* TlFeBr3 (#62), (010)-oriented surface, 7.6 Å film: HSE06 largest atomic spin magnetic moment 3.571 μ_B
* Sr3VN3 (#63), Vac_N^0 (site 1 of 2), 28-atom cell: GGA-PBEsol (remark: doubtful: differences from other cells or methods may come from unequal k-meshes, smearings or other settings) largest atomic spin magnetic moment 0.573 μ_B
* Cs4RuO4 (#87), (100)-oriented surface, 17.0 Å film: GGA-PBEsol (remark: not the ground state) largest atomic spin magnetic moment 1.047 μ_B
* NiB4O7 (Cmcm): r²SCAN largest atomic spin magnetic moment 1.704 μ_B
* TaMn3Cr2 (#65): GGA-PBEsol (remark: doubtful) largest atomic spin magnetic moment 0.373 μ_B
* K2MgC2O6 (#166), H_i^0, 33-atom cell: GGA-PBEsol (remark: doubtful: the result may have an error that comes from the set-up or the analysis) largest atomic spin magnetic moment 0.235 μ_B
* VSi2O6 (C2/c): HSE06 largest atomic spin magnetic moment 0.829 μ_B
* B1 cerium nitride, V_Ce^0, 32-atom cell: HSE06 largest atomic spin magnetic moment 0.897 μ_B
* SmNbO4 (samarium niobate) (#15): HISS largest atomic spin magnetic moment 4.892 μ_B
* GdTe2 (gadolinium ditelluride) (#129): HSE06 largest atomic spin magnetic moment 6.888 μ_B
* CdCl2-type cobalt(II) chloride, isolated sheet, 3 layers: r²SCAN largest atomic spin magnetic moment 2.560 μ_B
* Sr3HfFe2O9 (P-3m1): MVS largest atomic spin magnetic moment 3.491 μ_B
* Li2TlMnBr6 (#2), (100)-oriented surface, 5.2 Å film: LDA largest atomic spin magnetic moment 3.693 μ_B
* Rb2MgMnF6 (#225): MS-PBEl largest atomic spin magnetic moment 4.626 μ_B
* CrTaC2 (#123), (110)-oriented surface, 4.3 Å film: LDA (remark: doubtful) largest atomic spin magnetic moment 0.001 μ_B
* Lu6RuO12 (#148): HSE06 largest atomic spin magnetic moment 1.591 μ_B
* ilmenite-type nickel(II) titanate: BEEF-vdW (remark: not the ground state) largest atomic spin magnetic moment 1.533 μ_B [measured: ordered moment = 2.2 μB (trigonal, for Ni, 4.2 K)]
* La3ScO6 (#38), V_La^0 (site 2 of 2), 30-atom cell: GGA-PBEsol largest atomic spin magnetic moment 0.549 μ_B
* double perovskite CaHe2ZrF6, V_Ca^0, 40-atom cell: GGA-PBEsol (remark: doubtful: the cell's symmetry or starting geometry may have kept it from a lower structure) largest atomic spin magnetic moment 0.238 μ_B
* SrPuO4 (#166): HSE12s largest atomic spin magnetic moment 2.617 μ_B
* BaNi2P2O8 (R-3): LDA+U (remark: not the ground state) largest atomic spin magnetic moment 1.710 μ_B [measured: ordered moment = 2 μB (for Ni, 4.2 K, neutron diffraction)]
* LiNbO3-type zinc metatitanate (#161), Mo_Zn, 1 in 8: vdW-DF2 (remark: doubtful: differences from other cells or methods may come from unequal k-meshes, smearings or other settings) largest atomic spin magnetic moment 1.511 μ_B
* TaV2N (#12), (001)-oriented surface, 8.4 Å film: GGA-PBEsol (remark: doubtful) largest atomic spin magnetic moment 0.975 μ_B
* LaNdAl2O2Se4 (#8): HSE06 largest atomic spin magnetic moment 2.843 μ_B